MgHgGe2P4 (I-4) / PBEsol / mean atomic volume 22.0 Å^3/atom
M'-LuO4Ta (No. 13), +2% biaxial strain in the (100) plane, other dimensions held / r2SCAN / mean NN distance 1.984 Å / shortest Lu–X distance (X in the first shell) 2.248 Å / maximum distance from Lu to its first-shell neighbors 2.722 Å
NbO7Y3 (No. 63), +1.6% biaxial strain in the (001) plane / HSE06 / calculated E_gap 4.46 eV
AlCrF6 (No. 123), spins 120° spiral / PBEsol+U / total magnetic moment per atom 0.00 μB/atom
C8H8OSe2 (No. 2), at 1 GPa / HSE06+D3 / calculated minimum direct band gap 2.639 eV
zircon-type O4ScV (No. 141) / HSE06 / cell length a 6.789 Å / unit-cell parameter c 6.110 Å / density ρ 3.771 g/cm3 / mean NN distance 1.768 Å / shortest O–X distance (X in the first shell) 1.694 Å / maximum distance from O to its first-shell neighbors 1.694 Å; vs experiment: a = 6.779, c = 6.135 Å (zircon, 300 K, neutron powder diffraction), density 3600 kg/m³, or 3.6 g/cm³
Fe2LaO12Sr3Ta2 (No. 1), spins alternating (001) planes / r2SCAN / density ρ 6.994 g/cm3 / mean NN distance 2.091 Å
Ba5In8La2Sr (No. 139), +2% biaxial strain in the (100) plane, other dimensions held / vdW-DF / calculated E_gap 0.00 eV
GeO2 (No. 12), -0.5% uniaxial strain along [001] / PBEsol / mean atomic volume 21.4 Å^3/atom; vs experiment: unstrained GeO2 (P42/mnm): volume 9.26 Å³/atom (diffraction)
Cd6S2SeTe3 (No. 8), +1% biaxial strain in the (001) plane / Stillinger-Weber (force field) / strain-induced change in total energy 1.543 meV/atom / mean in-plane normal stress in the tension-positive convention 0.832 GPa
CoMn2Si (No. 216), on the lattice of Mn2CoZn / PBEsol+SOC (remark: doubtful) / total magnetic moment per atom 0.75 μB/atom
Al4Cu2Fe (No. 139) / MACE-MPA-0 (machine-learned potential) / E_form -0.27 eV atom⁻¹
Br5Na3Rb2 (No. 12), +0.5% uniaxial strain along [001] / r2SCAN / maximum distance from Na to its first-shell neighbors 3.063 Å / average lateral strain -0.152 %
C6H4FNO (No. 4) / GW (G0W0@r2SCAN) / calculated E_gap 2.29 eV
C18H8N4S2 (C2/m), at 1 GPa / r2SCAN+D3(BJ) / mean atomic volume 9.9 Å^3/atom
Hg3Mg2SSe4 (No. 160) / HSE06 / density ρ 6.024 g/cm3 / mean NN distance 2.594 Å / cell length a 4.274 Å / unit-cell parameter c 52.18 Å / mean Hg-site bond distance (CN = 4) 2.634 Å